Nb2AlC MAX phase (space group P63/mmc), -3% biaxial strain in the (11-20) plane / PBE / mean atomic volume 14.1 A^3/atom
cubic KMgLaWO6 (space group F-43m) / r2SCAN / mean atomic volume 12.3 A^3/atom
rhombohedral ordered GaAs0.25Sb0.75 (space group R3m), +4.5% biaxial strain in the (0001) plane / PBEsol / mean atomic volume 29.0 A^3/atom
monoclinic In5AlN6 (space group Cm) / BLYP / mean atomic volume 16.0 A^3/atom
rhombohedral LaInO3 (lanthanum indate) (space group R-3c) / PBEsol / mean atomic volume 13.9 A^3/atom [experiment: LaInO3 (Pnma): volume 13.97 Å³/atom (295 K, diffraction)]
sphalerite-type cadmium telluride / LDA / mean atomic volume 32.8 A^3/atom [experiment: volume 34.01 Å³/atom (diffraction)]
Ba2ZrSnO6 (space group Fm-3m) / r2SCAN / mean atomic volume 14.6 A^3/atom
zinc blende indium(III) phosphide, -1% biaxial strain in the (001) plane / PET-OMat-S (machine-learned potential) / mean atomic volume 26.2 A^3/atom [experiment: unstrained InP (F-43m): volume 25.27 Å³/atom (diffraction)]
SiO2 (space group I41/amd) / MACE-MPA-0 (machine-learned potential) / mean atomic volume 8.9 A^3/atom [experiment: SiO2 (P3121): volume 12.58 Å³/atom (diffraction)]
rhombohedral Ag3AsO3 (space group R3c), -1% biaxial strain in the (0001) plane / PBEsol / mean atomic volume 13.6 A^3/atom
tetragonal ordered Ba0.5Sr0.5TiO3 (space group I4mm), +1% uniaxial strain along [100] / rigid-ion Morse (force field) / mean atomic volume 12.5 A^3/atom
tetragonal TaMo3 (space group P4/mmm) / PBEsol / mean atomic volume 15.8 A^3/atom
Na4AuVO5 (space group Cmcm) / PBE+U / mean atomic volume 14.0 A^3/atom
orthorhombic ordered Mg0.4Cd0.2Zn0.4Te (space group Imm2), +0.75% biaxial strain in the (010) plane / PBEsol / mean atomic volume 31.5 A^3/atom
orthorhombic TaWMo2Se8 (space group Pmm2), +1.5% biaxial strain in the (010) plane / GFN1-xTB (tight binding) / mean atomic volume 19.6 A^3/atom
Mg2YCP (space group P4mm) / r2SCAN / mean atomic volume 18.3 A^3/atom
monoclinic ordered W0.75Mo0.25Si2 (space group C2/m), at 8 GPa / PBEsol / mean atomic volume 13.0 A^3/atom
InSbSeTe2 (space group R3m), +0.75% uniaxial strain along [1-100] / PET-OMat-S+D3(BJ) (machine-learned potential) / mean atomic volume 28.8 A^3/atom
tetragonal ordered Sr0.5Ca0.5FeO3 (space group P4/mmm) / PBE / mean atomic volume 11.1 A^3/atom
HgZnSe2 (space group R-3m) / PBE / mean atomic volume 21.9 A^3/atom
half-Heusler YNiBi / PBE / mean atomic volume 22.7 A^3/atom
B2 PtHf (space group Pm-3m) / PET-OMat-S (machine-learned potential) / mean atomic volume 18.4 A^3/atom [experiment: volume 16.85 Å³/atom (diffraction)]
Mn2PtPd (space group Pmmm) / PET-OMat-S (machine-learned potential) (remark: doubtful: it relaxed to a cell whose proportions differ from the given one's by over 8%) / mean atomic volume 15.1 A^3/atom
NbW3S4Se4 (space group Pm) / PBE+D3(BJ) / mean atomic volume 18.9 A^3/atom
cubic NaIn (space group Fd-3m) / r²SCAN+SOC / mean atomic volume 24.6 A^3/atom [experiment: volume 24.63 Å³/atom (diffraction)]
orthorhombic BaPbZr2O6 (space group Pmm2), +3% biaxial strain in the (001) plane / PW91 / mean atomic volume 15.7 A^3/atom
24R-zinc(II) sulfide, -1.5% biaxial strain in the (11-20) plane / PET-OMat-S (machine-learned potential) / mean atomic volume 19.8 A^3/atom [experiment: unstrained ZnS (P63mc): volume 19.81 Å³/atom (diffraction)]
orthorhombic PbZrO3 (lead zirconium oxide) (space group Amm2), +2% biaxial strain in the (001) plane / LDA / mean atomic volume 14.4 A^3/atom [experiment: unstrained PbZrO3 (Amm2): volume 14.36 Å³/atom (diffraction)]
monoclinic ordered Hf0.75Zr0.25Se1.25Te0.75 (space group Pm), -4.5% biaxial strain in the (001) plane / r²SCAN+rVV10 / mean atomic volume 25.7 A^3/atom
rock salt lanthanum phosphide (space group Fm-3m), -1.5% biaxial strain in the (001) plane / PBE / mean atomic volume 27.0 A^3/atom [experiment: unstrained LaP (Fm-3m): volume 27.18 Å³/atom (diffraction)]
cubic WTaFe2 (space group Fm-3m) / SevenNet-l3i5 (machine-learned potential) / mean atomic volume 14.0 A^3/atom
wurtzite cadmium(II) sulfide (space group P63mc) / revTPSS / mean atomic volume 25.8 A^3/atom [experiment: volume 25.12 Å³/atom (diffraction)]